Simulation summary

compound; symmetry; case; theory; remark; result; measured
SnPb4Se2Te3; No. 44; neutral vacancy on the tellurium sublattice (V_Te) (site 3 of 3), 30-site supercell; DD-RSH-CAM; -; "theoretical largest energy gap near the Fermi level 0.424 eV; theoretical energy gap between occupied and unoccupied states 0.424 eV"; -
CoB2SnO6; No. 148; antimony-for-tin substitution (Sb_Sn), on 1 of 4 sublattice sites; HSE; doubtful; theoretical largest energy gap near the Fermi level 1.524 eV; -
SnGe7Se8; Pm; neutral Se vacancy (site 8 of 8), 32-atom cell; r2SCANh; -; "theoretical largest energy gap near the Fermi level 0.805 eV; theoretical energy gap between occupied and unoccupied states 0.805 eV"; -
MgZn3Se3Te; P3m1; neutral Mg interstitial, 32-atom cell; mBEEF; -; "theoretical largest energy gap near the Fermi level 0.832 eV; theoretical energy gap between occupied and unoccupied states 0.832 eV"; -
zincblende zinc monosulfide; No. 216; -; TM; -; "theoretical largest energy gap near the Fermi level 2.315 eV; theoretical energy gap between occupied and unoccupied states 2.315 eV"; band gap 3.7 eV (zincblende, 300 K)
AuKRbSb; No. 11; neutral gold on the potassium site (Au_K), 32-site supercell; DSH; -; "theoretical largest energy gap near the Fermi level 1.921 eV; theoretical energy gap between occupied and unoccupied states 1.921 eV"; -
3R β-CuCNS; R3m; Fe substituting for Cu, 1 in 8; GGA-PBEsol; doubtful; theoretical largest energy gap near the Fermi level 0.685 eV; undoped CuCNS (beta, hexagonal (rhombohedral), R3m): band gap 3.6 eV (powder, UV-visible absorption)
Zn3BeTe4; No. 115; antimony-for-tellurium substitution (Sb_Te) (next to 2 Be and 2 Zn), on 1 of 16 sublattice sites; HSE; -; "theoretical largest energy gap near the Fermi level 2.236 eV; theoretical energy gap between occupied and unoccupied states 0.000 eV"; -
chalcopyrite copper gallium ditelluride; -; -; MVS; -; "theoretical largest energy gap near the Fermi level 1.598 eV; theoretical energy gap between occupied and unoccupied states 1.598 eV"; band gap 1.23 eV (chalcopyrite)
Zn7CdSe2Te6; No. 25; neutral vacancy on the tellurium sublattice (V_Te) (site 3 of 4), 32-site supercell; SG4; -; "theoretical largest energy gap near the Fermi level 0.719 eV; theoretical energy gap between occupied and unoccupied states 0.719 eV"; -
silver tetrabromomercurate(II); No. 121; neutral argon in an interstitial position (Ar_i), 35-site supercell; HSE; -; "theoretical largest energy gap near the Fermi level 2.343 eV; theoretical energy gap between occupied and unoccupied states 2.343 eV"; -
CaZn2P2; P-3m1; Ge substituting for P, 1 in 12; optB88-vdW; -; "theoretical largest energy gap near the Fermi level 0.650 eV; theoretical energy gap between occupied and unoccupied states 0.000 eV"; -